How well do first-principles methods describe C6H8AgBrN2 (P21/c)?

Volume: measured: 11.34 Å³/atom (293 K, diffraction) | calculated: r²SCAN+rVV10 10.7 Å³/atom